DFT results

## tetragonal lanthanum oxyfluoride
r2SCAN meta-GGA results
volume: 16 Å3/atom
lab value: volume 16.32 Å³/atom (diffraction)

## alpha-yttrium disilicate
r2SCAN meta-GGA results
volume: 12 Å3/atom
lab value: volume 11.89 Å³/atom (diffraction)

## At6BaTh [R3]
r2SCAN meta-GGA results
computed bandgap energy: 3.1 eV

## Sr2ZnO2Cl2 [I4/mmm]
HSE06 hybrid DFT results
computed bandgap energy: 3.4 eV
lab value: band gap 3.66 eV (powder, 295 K, diffuse reflectance)

## As2Ca2CuPd [P-6m2]
r2SCAN meta-GGA results
incompressibility: 74 GPa

## Ce2H2N2Pd [I4/mmm]
r2SCAN meta-GGA results
computed bandgap energy: 0.0 eV

## Be3Se4Zn [P-43m]
HSE06 hybrid DFT results
computed min. direct gap: 3.54 eV

## Sr2Pd2InH4 [Immm], no spin
r2SCAN meta-GGA results
crystallographic density Dx: 5.76 g/cc
cohesion energy: 3.20 eV/atom
Fermi-level density of states: 0.303 per eV per atom

## BrH3Sr2 [P-3m1]
HSE06 hybrid DFT results
computed bandgap energy: 3.0 eV

## Cl7Cs3Ni2 [Cmmm]
r2SCAN+U results
crystallographic density Dx: 3.53 g/cc
energy above the lowest-energy combination of other phases: 24 meV/atom

## Al3AsO6 [R3]
HSE06 hybrid DFT results
computed bandgap energy: 5.5 eV

## NaCuZr2S4 [P2/m]
the learned potential PET-MAD, at its own relaxed structure and not DFT's results
MLIP-relaxed volume: 18.22 Å3/atom
ΔEf (MLIP-only relaxation): -1.406 eV/atom
MLIP hull distance at the MLIP-optimized geometry: 181 meV/atom

## AgCs2F11Sb [P1]
r2SCAN meta-GGA results
computed bandgap energy: 1.5 eV

## K9Mg8O30Sb7 [Cm]
r2SCAN+rVV10 results
modulus of rigidity (G): 33 GPa
Young's modulus E: 87 GPa

## FeO3Tc [Pnma], double counting: fixed, kelvin: 600
PBEsol+DMFT at 600 K with a fixed double counting results
proportion of states on the magnetic ions at the poorer edge of the DMFT band gap, defined as 0 if the gap is absent or set by a broad band: 49 %

## AsNaO5V [P2_1/c]
r2SCAN meta-GGA results
formation energy per atom: -2.1 eV/atom

## Cd4KPb [Cmcm]
r2SCAN meta-GGA results
formation energy per atom: -0.1 eV/atom

## ordered MnSe0.4S0.6 [R3m]
r2SCAN+rVV10 results
crystallographic density Dx: 3.93 g/cc
energy above the lowest-energy combination of other phases: 19 meV/atom
cohesion energy: 4.21 eV/atom

## ScFe2Si2 [I4/mmm]
r2SCAN meta-GGA results
Fermi-level density of states: 0.35 per eV per atom

## KMnHO [I212121]
HSE06 hybrid DFT results
computed bandgap energy: 3.5 eV

## ordered Ba0.5Sr1.5NbMoO6 [P-4]
r2SCAN meta-GGA results
formation energy per atom: -2.9 eV/atom

## MnOsSiV [F-43m]
DFT (PBE) results
volume: 12 Å3/atom

## NbCuSi2 [P4/nmm]
r2SCAN meta-GGA results
crystallographic density Dx: 6.32 g/cc
energy above the lowest-energy combination of other phases: -41 meV/atom
cohesion energy: 5.37 eV/atom
Fermi-level density of states: 0.15 per eV per atom

## KNa2O4V [Pmn2_1]
DFT (PBE) results
volume: 17 Å3/atom

## zirconium monobromide (ZrBr) [C2/m]
DFT (PBE) results
volume: 27 Å3/atom
lab value: ZrBr (R-3m): volume 24.86 Å³/atom (diffraction)

## AlCrO3 [R32], transition: Néel
r2SCAN+U fit to orders results
Weiss temperature θ from a fit to spin-configuration energies: -157 K
spin-wave bandwidth (total-energy mapping method): 17 meV
spin-wave velocity (total-energy mapping): 4.9 km/s

## K2Lu2MnO5 [R3m]
r2SCAN meta-GGA results
magnetization M: 0.0 μ_B/atom

## Ac2CrO6Y [P2_1/c]
r2SCAN+U results
magnetization M: 0.0 μ_B/atom

## beta-platinum(II) bromide
r2SCAN+rVV10 results
volume: 27 Å3/atom

## hafnium triiodide (HfI3) [C2/m]
HSE06 hybrid DFT results
computed min. direct gap: 1.27 eV
crystallographic density Dx: 5.59 g/cc
energy above the lowest-energy combination of other phases: 59 meV/atom

## Ge2LiLuO6 [P-31c]
r2SCAN meta-GGA results
magnetization M: 0.0 μ_B/atom

## KO2Sc [R-3m]
r2SCAN meta-GGA results
crystallographic density Dx: 3.53 g/cc
energy above the lowest-energy combination of other phases: -108 meV/atom
cohesion energy: 5.66 eV/atom
lab value: density 3.46 g/cm³ (α-NaFeO2 type, powder)